Calculated properties

crystal, space group, method, remark, energy of formation [eV per atom], lab value
tetragonal Ca4Cu3AgTe4F4, #121, PBEsol, -, -1.87, -
ThSi2-type YSi2, I41/amd, rev-vdW-DF2, doubtful: it includes the strain energy of another functional's geometry, -0.54, -
CaHfSiO5, C2/c, rev-vdW-DF2, doubtful: it includes the strain energy of another functional's geometry, -3.43, -
tetragonal ordered W0.5Mo0.5Ge2, #123, PET-OMAD-S (machine-learned potential), -, -0.14, -
Ba3CaZn2N2Sb2, Pm, HSE06, -, -0.80, -
triclinic Ge4RuP4, #1, PET-OMat-S (machine-learned potential), -, -0.21, -
triclinic Mg2AgAuIn2Te6, #1, r²SCAN+D4, doubtful: it includes the strain energy of another functional's geometry, -0.54, -
double perovskite Sr2GdNbO6, -, r2SCAN, -, -3.34, -
orthorhombic Cu2GeSe3, #36, MACE-MPA-0 (machine-learned potential), -, -0.24, "Cu2GeSe3 (Cc): formation enthalpy = -0.3004 eV/atom (powder, 298 K, EMF with a solid Cu+ electrolyte)"
tetragonal MgYSc4 intermetallic, #123, MS1, doubtful: it includes the strain energy of another functional's geometry, 0.03, -
monoclinic hafnium vanadium tin sulfide HfV2SnS8, #6, rVV10, -, -0.98, -
tetragonal K2CdGeSe4, #121, LDA, doubtful: it includes the strain energy of another functional's geometry, -0.78, -
monoclinic SnSeTe, #12, optB86b-vdW, doubtful: it includes the strain energy of another functional's geometry, -0.22, -
orthorhombic Ag8Au2Sn2Bi3Sb, #42, rMS-RPBEl, doubtful: it includes the strain energy of another functional's geometry, 0.05, -
TaWReS6, Cm, rVV10, -, -0.93, -
trigonal yttrium scandium selenide YScSe2, #164, HSE06, doubtful: it includes the strain energy of another functional's geometry, -1.84, -
Zn5CdSnO8, Immm, SevenNet-l3i5 (machine-learned potential), -, -1.28, -
monoclinic Au6Ag5Sn intermetallic, #12, HSE06, doubtful: it includes the strain energy of another functional's geometry, -0.04, -
Ca8ZnCd3Si4, Pm-3m, optB88-vdW, doubtful: it includes the strain energy of another functional's geometry, -0.50, -
La4Al3FeC4N4, I-42m, PBEsol, -, -0.52, -
Zn2Sn2PBi3, C2, WC, doubtful: it includes the strain energy of another functional's geometry, 0.05, -
triclinic tungsten ruthenium selenide W2RuSe4, #2, PBEsol, -, -0.49, -
rhombohedral AgIn12Bi6 intermetallic, #148, SevenNet-0 (machine-learned potential), doubtful: it relaxed to a cell whose proportions differ from the given one's by over 8%, 0.02, -
rhombohedral LaPdAuAg intermetallic, #160, HSE06, doubtful: it includes the strain energy of another functional's geometry, -0.64, -
orthorhombic vanadium nickel platinum silicide VNiPtSi3, #24, optPBE-vdW, doubtful: it includes the strain energy of another functional's geometry, -0.28, -
rhombohedral La2Co3Ir intermetallic, #166, PBEsol, -, -0.23, -
tetragonal Ti2NiAl intermetallic, #139, optPBE-vdW, doubtful: it includes the strain energy of another functional's geometry, -0.43, -
rhombohedral calcium carbide CaC6, #166, PBEsol+D3(BJ), doubtful: it includes the strain energy of another functional's geometry, -0.09, -
tetragonal lanthanum ruthenium iridium boride LaRuIrB2, #119, HSE06, doubtful: it includes the strain energy of another functional's geometry, -0.75, -
LaYNb2O8, I-4, PBEsol, -, -3.24, -
triclinic Na4Li4HfSnO8, #2, AM05, doubtful: it includes the strain energy of another functional's geometry, -1.99, -
Y2Sc2Sb3Te, Cmmm, HSE06, doubtful: it includes the strain energy of another functional's geometry, -1.30, -